{"formula": "caesium hexafluoroantimonate", "sg": "R-3", "measured": "refractive index 1.406 (powder, at 589 nm, along c, grain immersion in white light)", "xc": "HSE06", "high-frequency dielectric constant ε_∞": 2.00, "optical refractive index": 1.41, "optical birefringence": 0.012, "sub-bandgap reflectance": 0.029, "electronic contribution to the polarizability [Å³ per formula unit]": 8.63}
{"formula": "Al2 Mg1 Se4", "sg": "R-3m", "xc": "r2SCAN and r2SCAN+rVV10", "high-frequency dielectric constant ε_∞": 5.24, "phonon contribution to the static permittivity": 2.91, "optical refractive index": 2.29, "optical birefringence": 0.057, "sub-bandgap reflectance": 0.154, "electronic contribution to the polarizability [Å³ per formula unit]": 23.5}
{"formula": "C1 O8 Rb3 V1", "sg": "Cm", "xc": "r2SCAN", "high-frequency dielectric constant ε_∞": 2.55, "phonon contribution to the static permittivity": 3.93, "optical refractive index": 1.60, "optical birefringence": 0.022, "sub-bandgap reflectance": 0.053, "electronic contribution to the polarizability [Å³ per formula unit]": 17.5}
{"formula": "Ge2 Mg1 Te3", "sg": "Immm", "xc": "HSE06", "high-frequency dielectric constant ε_∞": 30.3, "optical refractive index": 5.50, "optical birefringence": 1.646, "sub-bandgap reflectance": 0.479, "electronic contribution to the polarizability [Å³ per formula unit]": 34.2}
{"formula": "Cs1 Nd1 O7 Ta2", "sg": "P4/mmm", "xc": "HSE06", "high-frequency dielectric constant ε_∞": 3.72, "optical refractive index": 1.93, "optical birefringence": 0.065, "sub-bandgap reflectance": 0.101, "electronic contribution to the polarizability [Å³ per formula unit]": 19.5}
{"formula": "C2H4CuN8O2", "sg": "P-1", "xc": "HSE06", "high-frequency dielectric constant ε_∞": 2.91, "optical refractive index": 1.71, "optical birefringence": 0.327, "sub-bandgap reflectance": 0.068, "electronic contribution to the polarizability [Å³ per formula unit]": 14.8}
{"formula": "Fe2 H1 Na1 O8 P2", "sg": "P-1", "xc": "HSE06", "high-frequency dielectric constant ε_∞": 2.49, "optical refractive index": 1.58, "optical birefringence": 0.051, "sub-bandgap reflectance": 0.050, "electronic contribution to the polarizability [Å³ per formula unit]": 14.6}
{"formula": "Se4 Te1 Zr1", "sg": "P2/m", "xc": "r2SCAN and r2SCAN+rVV10", "high-frequency dielectric constant ε_∞": 14.5, "phonon contribution to the static permittivity": 45.5, "optical refractive index": 3.81, "optical birefringence": 1.773, "sub-bandgap reflectance": 0.341, "electronic contribution to the polarizability [Å³ per formula unit]": 31.6}